Computed values

Experiment gives unstrained TaCo2Al (Fm-3m) an ordered moment of 0.75 μB (for Co). At the TASK level, intermetallic TaCo₂Al in Fm3̄m ((001) in-plane biaxial strain of -0.75%) shows a density of states within about 0.2 eV of the Fermi level of 0.192 states/eV per atom, a mean Fermi velocity of 5.159 10⁵ m/s, a spin polarisation near the Fermi level of 99.77 % and a largest spin moment on one atom of 1.243 μB.

At the HSE06 hybrid DFT level, intermetallic Mg₂RuZn in Imm2 shows a density of states within about 0.2 eV of the Fermi level of 0.398 states/eV per atom and a mean Fermi velocity of 5.685 10⁵ m/s.